As measured, CsCl (Pm-3m) has a volume of 34.84 Å³/atom (diffraction). PET-MAD-S 1.6 (machine-learned potential) predicts that CsCl [Pm-3m, cubic] has a volume per atom of 35.5 Å³ per atom. r²SCAN predicts that InAl₂GaO₆ [R3, rhombohedral] has a volume per atom of 9.7 Å³ per atom. PET-MAD-S 1.6 (machine-learned potential) predicts that Al₈P₄Sb₃As [R3m, rhombohedral] has a volume per atom of 24.0 Å³ per atom. vdW-DF-cx predicts that Mo₂Re [Fmmm, orthorhombic] has a volume per atom of 15.3 Å³ per atom. GGA-PBEsol gives hexagonal YPdAl [P-62m] a volume per atom of 19.4 Å³ per atom. PBE+D3(BJ) gives InGaSSe [R3m, rhombohedral] a volume per atom of 25.0 Å³ per atom. GGA-PBE predicts that InGaScAlO6 [Cm] has a volume per atom of 12.1 Å³ per atom. PET-MAD-S 1.6 (machine-learned potential) gives AuSbTe₂ [R3m, rhombohedral] a volume per atom of 27.6 Å³ per atom. PET-OMAD-S (machine-learned potential) predicts that Y2ScInAl8N12 [Cm] has a volume per atom of 12.0 Å³ per atom. In the lab, HfO2 (P21/c) shows a volume of 11.53 Å³/atom (diffraction). r²SCAN gives cotunnite HfO₂ [Pnma, orthorhombic] a volume per atom of 9.8 Å³ per atom. GGA-PBEsol predicts that Zr₄Sc₂GaTe₂ [Amm2, orthorhombic] has a volume per atom of 21.0 Å³ per atom. DFT-LDA predicts that LaPd₂As₂ [I4/mmm, tetragonal] has a volume per atom of 18.5 Å³ per atom. MACE-MPA-0 (machine-learned potential) predicts that GaScO₃ [C2/m, monoclinic] has a volume per atom of 12.1 Å³ per atom. r²SCAN gives BaSrZrTiO₆ [I-4, tetragonal] a volume per atom of 13.4 Å³ per atom. PET-OMAD-S (machine-learned potential) gives PbGe [F-43m, cubic] a volume per atom of 31.6 Å³ per atom. r²SCAN predicts that ordered Ga₀.₄Al₀.₆P [Cm, monoclinic] has a volume per atom of 20.4 Å³ per atom. Experiment gives PdF4 (Fdd2) a volume of 12.57 Å³/atom (diffraction). SevenNet-0 (machine-learned potential) predicts that PdF₄ [I4₁md, tetragonal] has a volume per atom of 13.3 Å³ per atom. MACE-MPA-0 (machine-learned potential) gives AgSe [F-43m, cubic] a volume per atom of 27.7 Å³ per atom. GGA-PBE gives TiMo₄ [Fmmm, orthorhombic] a volume per atom of 15.9 Å³ per atom. MACE-MPA-0 (machine-learned potential) gives HfZrTi₂O₈ [Imm2, orthorhombic] a volume per atom of 11.8 Å³ per atom. Measurements on KHF2 (I4/mcm) find a volume of 13.68 Å³/atom (diffraction). DFT-LDA predicts that tetragonal KHF₂ has a volume per atom of 12.1 Å³ per atom. GGA-PBE gives Sc₂Ta₂AlGa₃Si₄ [C2, monoclinic] a volume per atom of 16.6 Å³ per atom. GGA-PBEsol predicts that PdAu [P2/m, monoclinic] has a volume per atom of 15.7 Å³ per atom. GGA-PBE gives TiPN3 [Amm2] a volume per atom of 13.0 Å³ per atom. GGA-PBE predicts that AlGaN2 [Cm] has a volume per atom of 11.2 Å³ per atom. PET-OMat-S+D3(BJ) (machine-learned potential) predicts that Cd₃HgSTeSe₂ [Cm, monoclinic] has a volume per atom of 29.4 Å³ per atom. r²SCAN gives LaYNb₂O₈ [P2, monoclinic] a volume per atom of 13.0 Å³ per atom. Measurements on Mn3Sn (P63/mmc) find a volume of 15.77 Å³/atom (diffraction). CHGNet 0.3.0 (machine-learned potential) predicts that Mn₃Sn [P6₃/mmc, hexagonal] has a volume per atom of 14.2 Å³ per atom. In the lab, InSb2S4Cl (C2/m) shows a volume of 24.32 Å³/atom (293 K, diffraction). PET-OMAD-S+D3(BJ) (machine-learned potential) gives InSb₂S₄Cl [C2/m, monoclinic] a volume per atom of 22.4 Å³ per atom. GGA-PBEsol predicts that D03 Fe3Co [Fm-3m] has a volume per atom of 11.0 Å³ per atom. PET-MAD-S 1.6 (machine-learned potential) gives PbGeSi [C2, monoclinic] a volume per atom of 27.0 Å³ per atom. PBE+D3(BJ) gives Pt₃S₂Se₄ [C2/m, monoclinic] a volume per atom of 19.1 Å³ per atom.